DFT results

r²SCAN run on stannite-type AZTS, (001) in-plane biaxial strain of +1% finished: computed min. direct gap = 0.637 eV
DSH run on Li4CuNBrCl [Imm2], +0.5% biaxial strain in the (010) plane finished: computed min. direct gap = 3.917 eV
HSE run on ScGa2AlN4 [Pmm2] finished: computed min. direct gap = 3.958 eV
HSE run on Pb2TiHfO6 [P4mm] finished: computed min. direct gap = 3.423 eV
HSE run on CaCu₂SiS₄ [I4̄2m] finished: computed min. direct gap = 3.290 eV
PBEsol+U run on LaLuCu₂O₂Se₂ [P4mm], (100) in-plane biaxial strain of +1% finished: computed min. direct gap = 1.126 eV
WC run on KBrCl₂ [R3̄m], at the lattice parameters of RbBrCl₂ finished: computed min. direct gap = 2.544 eV
HSE run on 2H-tungsten(IV) sulfide finished: computed min. direct gap = 2.240 eV; vs lab value: smallest direct gap 1.97 eV (roughly, as the A exciton's energy, at an unstated temperature, by spectroscopic ellipsometry, on exfoliated multilayer flakes)
HSE run on Zn₂OS [I4̄2d], (100) in-plane biaxial strain of -1.2% finished: computed min. direct gap = 2.569 eV
LDA (VWN) run on ZrPtGe [F4̄3m], -4.5% biaxial strain parallel to (001), zero out-of-plane strain finished: computed min. direct gap = 1.820 eV
r²SCAN run on α-cristobalite-like carbon dioxide finished: computed min. direct gap = 7.703 eV
GGA-PBEsol run on CuSiPS [R3m], at the lattice parameters of CuSiAsS (remark: doubtful: the gap is so narrow that the bands may be crossed or inverted) finished: computed min. direct gap = 0.373 eV